| formula | space group | case | expt. | method | remark | result |
|---|---|---|---|---|---|---|
| orthorhombic Hf₃GeO₈ | #38 | - | - | LDA | - | effective mass of electrons 0.61 m_0 |
| MoWSSe3 | P3m1 | - | - | GLLB-SC | - | effective mass of electrons 0.73 m_0 |
| HfSSe | - | 2D form | - | LDA | - | ionization energy 5.9 eV |
| monoclinic TaScCl₈ | #3 | - | - | PBE+D3(BJ) | - | bulk modulus 12 GPa |
| Bi₃SbTe₆ | - | 2D form | - | HSE06@PBE | - | electron affinity (EA) 4.1 eV |
| trigonal ordered Hg₀.₅Zn₀.₅Se | #156 | - | - | LDA | - | formation enthalpy -0.4 eV per atom |
| tetragonal CoKF₃ | #123 | at 1.5 GPa | CoKF3 (P4/mmm) at ambient pressure: ordered moment 3.33 μB (powder, for Co, neutron diffraction) | r²SCAN | - | DOS within ~0.4 eV of E_F 0.692 states/eV per atom; maximum local spin moment 2.728 μ_B |
| cubic MgSrBaTeO₆ | #216 | - | - | PBE+D3(BJ) | - | calculated lowest direct bandgap 1.593 eV |
| tetragonal Ag | #139 | - | Ag (Fm-3m): volume 17.06 Å³/atom (diffraction) | EAM (force field) | - | atomic volume 18 Å³/atom |
| MnFe2CoNi8 | C2/m | - | - | SevenNet-0 (machine-learned potential) | - | formation enthalpy 0.0 eV per atom |
| tetragonal SrBaOSe | #123 | at 6 GPa | - | PBE | - | unit cell dimension a 4.053 angstrom; lattice constant c 6.061 angstrom; mass density 5.336 g/cc; avg. NN distance r_NN 2.866 angstrom; shortest bond length from O to its first coordination sphere 2.866 angstrom; distance from oxygen to the furthest atom in its first coordination sphere 3.030 angstrom |
| trigonal ordered Sn₀.₂Si₀.₈C | #156 | +4.5% uniaxial strain along [11-20] | - | rSCAN | - | effective mass of electrons 0.44 m_0 |
| MgSiO3 | C2/m | +1.5% biaxial strain in the (100) plane | unstrained MgSiO3 (R-3): highest zone-centre phonon 802 cm⁻¹ (powder, 293 K, Raman spectroscopy) | LDA | without LO-TO splitting | highest phonon wavenumber at q = 0 (without LO–TO splitting) 1022 cm^-1 |
| orthorhombic Ti₂N₂ClBr | #25 | - | - | PBEsol+U | doubtful | effective mass of electrons 0.46 m_0 |
| tetragonal LaSi₂TaO₈ | #82 | - | - | LAK | doubtful | effective mass of electrons 4.38 m_0 |
| orthorhombic Zr₃GeO₈ | #71 | - | Zr3GeO8 (I-42m): volume 10.91 Å³/atom (diffraction) | PET-MAD-S 1.6 (machine-learned potential) | - | atomic volume 12 Å³/atom |
| hexagonal ReMoTe₄ | #187 | - | - | LDA | - | density of states at the Fermi level 0.629 states/eV per atom; maximum local spin moment 0.000 μ_B |
| hexagonal TiSrO₃ | #194 | +2.4% biaxial strain in the (0001) plane | unstrained TiSrO3 (Pm-3m): volume 11.85 Å³/atom (diffraction) | rigid-ion Morse (force field) | - | atomic volume 13 Å³/atom |
| AlInAu2Sb4 | P222 | - | - | PET-OMat-S (machine-learned potential) | - | atomic volume 25 Å³/atom |
| monoclinic AlGa₅N₆ | #8 | +3% biaxial strain in the (100) plane | - | PET-MAD-S 1.6 (machine-learned potential) | - | atomic volume 12 Å³/atom |
| monoclinic CoGe | C2/m | +4.5% biaxial strain in the (001) plane, other dimensions held | - | PET-MAD-S 1.6 (machine-learned potential) | - | ΔE vs. the undeformed cell 50.73 meV/atom; average in-plane stress (tensile positive) 12.51 GPa |
| orthorhombic CsPbBr3 | Pnma | - | volume 39.83 Å³/atom (diffraction) | PBEsol | - | atomic volume 37 Å³/atom |
| tetragonal MnNa₄N₂S | #123 | at 6 GPa | - | r²SCAN | doubtful | distance from sodium to the furthest atom in its first coordination sphere 2.414 angstrom |
| VO2 | P21/c | - | - | PBEsol | - | DOS within ~0.4 eV of E_F 0.425 states/eV per atom; spin polarisation near the Fermi level 85.36 %; maximum local spin moment 0.812 μ_B |